Calculated properties

- double perovskite barium magnesium tungstate: DFT-r2SCAN calculated E$_{g}$ 3.28 eV
- CSiV$_{2}$ (Pmmn), at p = 3 GPa: DFT (LDA) calculated E$_{g}$ 0.00 eV
- rock salt sodium bromide (Fm$\bar{3}$m): DFT-PBEsol calculated E$_{g}$ 4.05 eV; vs observed: band gap 7.7 eV (single crystal)
- Sb2AlP3 (P3m1): WC calculated E$_{g}$ 0.00 eV
- CoHf2 (Fm-3m): SCAN calculated E$_{g}$ 0.00 eV; vs observed: CoHf2 (E9_3, Fd-3m): band gap 0 eV (a metal, no gap)
- Mg14AlSb (P-6m2): optB88-vdW calculated E$_{g}$ 0.00 eV
- CaCuOS (Cmcm): WC calculated E$_{g}$ 0.00 eV
- strontium selenite (P2$_{1}$/m): HSEsol calculated E$_{g}$ 4.99 eV
- AlGaInO$_{6}$Sc (R3): DFT-HSE06 calculated E$_{g}$ 4.82 eV
- tin(IV) oxide (P1): DFT-PBEsol calculated E$_{g}$ 2.28 eV; vs observed: SnO2 (phase not stated): band gap 3.5 eV (before swift heavy ion irradiation)
- platinum dibismuthide (P31m), biaxial ε$_{∥}$ = -1.2%, (0001) plane: DFT-PBE calculated E$_{g}$ 0.00 eV; vs observed: unstrained PtBi2 (trigonal layered, P31m): band gap 0 eV (metallic, no gap)
- Ga$_{3}$InSe$_{4}$ (P3m1): GW (G0W0 from PBE) calculated E$_{g}$ 1.35 eV
- Ga$_{3}$InSSe$_{3}$ (P3m1), at p = 3 GPa: DFT (LDA) calculated E$_{g}$ 0.49 eV
- chalcopyrite silver gallium disulfide, biaxial ε$_{∥}$ = +2%, (001) plane: HSE06@PBE calculated E$_{g}$ 2.01 eV; vs observed: unstrained AgGaS2 (I-42d): band gap 2.7 eV (300 K, thermal gap)
- SnGeS4 (P-3m1): mBJ calculated E$_{g}$ 1.39 eV
- Be5Zn (P6/mmm): DFT-PBE calculated E$_{g}$ 0.00 eV
- Al$_{5}$As$_{3}$InP$_{3}$ (P1), +3.6% axial strain in the [100] direction: PBE0@PBE calculated E$_{g}$ 2.63 eV
- Ru3Co2Ga5 (R-3m), +3% biaxial strain in the (0001) plane: DFT-r2SCAN calculated E$_{g}$ 0.00 eV
- WSeS (Cm), -2% biaxial strain in the (001) plane: GFN1-xTB (tight binding) calculated E$_{g}$ 1.49 eV; vs observed: WSeS (P3m1): optical gap 1.89 eV (film, 1 layer, 4 K, reflectance contrast and photoluminescence)
- AsBGaP (P3m1), biaxial ε$_{∥}$ = -2.4%, (0001) plane: r2SCAN+D4 calculated E$_{g}$ 0.00 eV
- zirconium orthogermanate (I$\bar{4}$m2): DFT-HSE06 calculated E$_{g}$ 4.47 eV
- GeSiTiZr (Pm), at p = 3 GPa: DFT-PBE calculated E$_{g}$ 0.00 eV
- Ag$_{2}$F$_{5}$Na$_{3}$ (Immm), -2% axial strain in the [001] direction: DFT-PBE calculated E$_{g}$ 1.01 eV
- Na6SnWO8 (P2), +2.4% biaxial strain in the (001) plane: PBE0@PBE calculated E$_{g}$ 5.02 eV
- Cd$_{3}$SSe$_{2}$ (R3), biaxial ε$_{∥}$ = +3%, (0001) plane: DFT-r2SCAN calculated E$_{g}$ 1.10 eV
- CuGa$_{2}$LiS$_{4}$ (Aem2): PBE0 calculated E$_{g}$ 3.13 eV
- MoSe$_{8}$W$_{3}$ (Pmm2), +1.6% axial strain in the [100] direction: HSE06@PBE calculated E$_{g}$ 1.33 eV
- GaLi$_{3}$SrTe$_{4}$ (P$\bar{4}$3m): DFT-PBEsol calculated E$_{g}$ 0.81 eV
- Cu$_{3}$MgO$_{4}$ (P$\bar{4}$3m), at p = 12 GPa: MS2 calculated E$_{g}$ 0.00 eV
- hafnium(IV) silicate (Cmmm), biaxial ε$_{∥}$ = +1.2%, (001) plane: DFT-HSE06 calculated E$_{g}$ 3.36 eV; vs observed: unstrained HfSiO4 (amorphous): band gap 6.0 eV
- CuAu-ordered AlGaN$_{2}$: DFT-HSE06 calculated E$_{g}$ 4.18 eV
- AgBr$_{2}$K (P$\bar{3}$m1), under biaxial strain of +1.5% in the (0001) plane, other dimensions fixed: DFT (LDA) calculated E$_{g}$ 1.96 eV